Compound	Symmetry	Case	Functional	Remark	Result	lab value
orthorhombic ordered AlP0.4As0.6	Imm2	-	DFT-PBEsol	-	calculated band gap 1.29 eV	-
La8SnPb5	I-4	-	WC	-	formation enthalpy -0.65 eV/atom	-
intermetallic PtNiZn2	-	film with its surfaces parallel to the (110) planes, ~9 Å thick ({101} of the parent tetragonal lattice), outermost Ni replaced by Co	DFT-PBEsol	-	workfunction 4.95 eV	-
tetragonal ordered Hf0.5Zr0.5O2	P-4m2	Zr_i⁰, 24-atom cell, chemical potentials of the pure elements	rev-vdW-DF2	doubtful: it includes the strain energy of another functional's geometry	E_f 3.65 eV	-
monoclinic intermetallic Au2Ag3Pd3In2	Pm	-	LAK	doubtful: it includes the strain energy of another functional's geometry	formation enthalpy -0.02 eV/atom	-
rhombohedral GeSb2Se2Te2	R3m	In_Ge, sublattice concentration 1/4	rev-vdW-DF2	-	lattice constant a 4.167 Å; cell parameter along the c axis 39.76 Å; average bond length at the dopant site (3 nearest neighbors) 2.812 Å; relative change in mean atomic volume 0.690 %	-
MoSeTe	R3m	sheet, 1 layer	PBE+D3(BJ)	doubtful	IP 5.46 eV	-
ScGaS3	P3m1	-	DFT-r2SCAN	-	calculated band gap 1.72 eV	-
CdZnSeTe	R3m	In substituting for Zn, 1 in 7	DFT (LDA)	doubtful: it includes the strain energy of another functional's geometry	substitution energy E_sub 0.96 eV	-
rhombohedral aluminum niobium nitride AlNbN2	R-3m	(11-20) face, 5.8 Å thick film	DFT-PBEsol	-	DOS within ~0.2 eV of EF 0.463 states/eV per atom	-
orthorhombic ordered Hf0.5Ti0.5O2	P21212	v_Hf⁰, simulation box of 24 atoms	DFT-r2SCAN	-	average outward relaxation of the first-neighbor shell around the defect 0.088 Å; maximum displacement of a host atom from its unrelaxed position 0.214 Å	-
rock salt rubidium hydride	Fm-3m	-	DFT-PBEsol	-	static dielectric constant 8.4	-
beta-Ge3N4	P63/m	-	DFT-PBE	-	calculated minimum direct band gap 2.002 eV	-
trigonal Cd2PCl	P3m1	(11-20) face, 4.3 Å thick film	DFT-PBE	-	surface energy σ 0.19 J m⁻²	-
L11 NiCu	-	(11-20) face, 7.4 Å thick film	BLYP	-	workfunction 3.98 eV	-
monoclinic MgTiO3 (magnesium metatitanate)	C2/m	-	MACE-MPA-0 (machine-learned potential)	without LO-TO splitting	highest phonon wavenumber at q = 0 (without LO–TO splitting) 813 cm^-1	MgTiO3 (R-3): highest zone-centre phonon = 714 cm⁻¹ (powder, 293 K, Raman spectroscopy)
alpha-titanium	P63/mmc	-	DFT (LDA)	-	DOS within ~0.2 eV of EF 1.136 states/eV per atom; ⟨vF⟩ 2.634 10⁵ m/s	-
wolframite nickel(II) tungstate	-	(001) face, 7.4 Å thick film	DFT-PBE	-	IP 7.24 eV	-
W2Mo2S3Se5	P3m1	neutral S vacancy (site 3 of 3), 36-atom cell, from the pure elements	PBE+D3(BJ)	-	E_f 3.49 eV	-
orthorhombic CsCaCl3 (cesium calcium chloride)	Cmmm	Li_i⁰, 30-atom supercell, -1.5% in-plane biaxial strain, (110)-oriented in the ordered crystal's frame	DFT-PBE	-	maximum displacement of a host atom from its unrelaxed position 0.598 Å	-
orthorhombic CrGaS2Br2	Pmm2	-	rev-vdW-DF2	-	magnetic moment 0.50 μB per atom	-
TiSb2	I4/mcm	(101) surface, 8.8 Å film	DFT-r2SCAN	doubtful: it includes the strain energy of another functional's geometry	surface energy σ 0.93 J m⁻²	-
BaZrAl4Si4	P2/m	-	MACE-MPA-0 (machine-learned potential)	-	θD from elastic constants 377.1 K	-
α-quartz silicon dioxide	P3121	(0001) face, 16.4 Å thick film	HSE06+D3(BJ)	-	CBM depth below vacuum 4.00 eV	SiO2 (phase not stated): electron affinity = 0.9 eV